Simulation summary

HSE06 predicts that a sheet of PtSe2 (+1.2% uniaxial strain in its plane, at right angles to a shortest lattice vector) has a computed minimum vertical band gap of 2.127 eV.
HSE06@PBE gives monoclinic Al₂Ga₂P₂AsSb (Cm) a computed minimum vertical band gap of 1.243 eV.
PBEsol predicts that orthorhombic Ca₂SrTi₃O₉ (Amm2) (-1.5% uniaxial strain along [100]) has a computed minimum vertical band gap of 2.455 eV.
HSE06@PBE gives tetragonal BaPbZr₂O₆ (P4/mmm) (-1.6% uniaxial strain along [001]) a computed minimum vertical band gap of 4.980 eV.
HSE06 predicts that tetragonal silver aluminum telluride (I-42d) (+1.5% uniaxial strain along [100]) has a computed minimum vertical band gap of 2.088 eV. Experiment gives unstrained AgAlTe2 (chalcopyrite, I-42d) a band gap of 2.2 eV.
HSE06@PBE gives trigonal In₂GaAlN₄ (P3m1) a computed minimum vertical band gap of 1.510 eV.
GW (G₀W₀@PBE) gives ScYAl2O6 (Imm2) a computed minimum vertical band gap of 6.126 eV.
RPBE predicts that a nanosheet of BiSbSeTe₂ (+1% biaxial strain in its plane) has a computed minimum vertical band gap of 1.029 eV.
LDA predicts that tetragonal Zr₃SiO₈ (P4/mmm) (at 4.5 GPa) has a computed minimum vertical band gap of 0.907 eV.
HSE06@PBE gives hexagonal ordered Sn₁.₅Si₁.₅N₄ (P-6) a computed minimum vertical band gap of 2.750 eV.
PBE0 predicts that cubic Cs₂InBiF₆ (Fm-3m) has a computed minimum vertical band gap of 2.938 eV.
r2SCAN predicts that rhombohedral SiC₄ (R3m) (+2% biaxial strain in the (0001) plane) has a computed minimum vertical band gap of 3.288 eV.
LDA (VWN) predicts that cubic lead hafnate (at 3 GPa) has a computed minimum vertical band gap of 2.377 eV. When PbHfO3 (perovskite, Pbam) at ambient pressure is measured, the band gap is 3.4 eV (optical measurement).
HSE06@PBE predicts that RbKSe3 (Cmc21) has a computed minimum vertical band gap of 1.579 eV.
HSE06@PBE predicts that trigonal HfSnSe₄ (P-3m1) (+1.6% biaxial strain in the (0001) plane) has a computed minimum vertical band gap of 1.751 eV.
HSE06@PBE gives α-magnesium sulfate (-1.5% biaxial strain in the (001) plane, other dimensions held) a computed minimum vertical band gap of 8.184 eV.
PBE+D3 gives tetragonal CLLC (P4/mmm) a computed minimum vertical band gap of 3.462 eV.
HSE06 gives HgCdSeTe (Pmm2) (-3% biaxial strain in the (010) plane) a computed minimum vertical band gap of 0.493 eV.
GW (G₀W₀@PBE) gives monoclinic HfSi₂O₆ (C2) a computed minimum vertical band gap of 7.606 eV.
HSE06@PBE gives hexagonal magnesium telluride (P6₄22) a computed minimum vertical band gap of 2.397 eV. Experimentally, MgTe (zincblende, F-43m) has a band gap of 3.4 eV (direct, low temperature).
WC gives trigonal Pb₂ZnS₃ (P-3m1) (remark: doubtful: the gap is so narrow that the bands may be crossed or inverted) a computed minimum vertical band gap of 0.427 eV.
PBEsol predicts that tetragonal Ba₂ZrPbO₆ (P4/mmm) (+2.4% biaxial strain in the (001) plane, other dimensions held) has a computed minimum vertical band gap of 0.630 eV.
AM05 predicts that cubic cesium germanium iodide has a computed minimum vertical band gap of 0.470 eV. Experimentally, CsGeI3 (R3m) has a band gap of 1.63 eV.
LDA (VWN) predicts that h-boron nitride (P6₃/mmc) (-1.6% uniaxial strain along [0001]) has a computed minimum vertical band gap of 3.327 eV. Measurements on BN (hexagonal (h-BN), P63/mmc) find a smallest direct gap of 6.4 eV (film, 300 K, photocurrent spectroscopy).
GW (G₀W₀@PBE) predicts that ScGaO3 (R3c) (-2% uniaxial strain along [0001]) has a computed minimum vertical band gap of 5.664 eV.
PBE+D3(BJ) gives tetragonal gold(I) bromide (P4₂/ncm) (-1.5% uniaxial strain along [100]) a computed minimum vertical band gap of 1.461 eV.
PBEsol0 gives trigonal SnSSe (P3m1) (on the lattice of GeSSe) a computed minimum vertical band gap of 2.724 eV.
rVV10 predicts that tetragonal ordered In₀.₄Al₀.₆As (I-4m2) (+2.25% shear strain between [100] and [001]) has a computed minimum vertical band gap of 0.749 eV.
HSE06@PBE predicts that monoclinic KSbO₂ (C2/c) has a computed minimum vertical band gap of 2.869 eV.
HSE06@PBE gives alpha-quartz germanium dioxide (P3₂21) a computed minimum vertical band gap of 5.131 eV. In experiments on it, the band gap is 6.6 eV (hexagonal, quartz type).
PBEsol predicts that rhombohedral boron subphosphide (R-3m) (-0.5% uniaxial strain along [0001]) has a computed minimum vertical band gap of 2.403 eV.
PBEsol predicts that TaVO5 (I4mm) (remark: doubtful: the gap is so narrow that the bands may be crossed or inverted) has a computed minimum vertical band gap of 0.120 eV.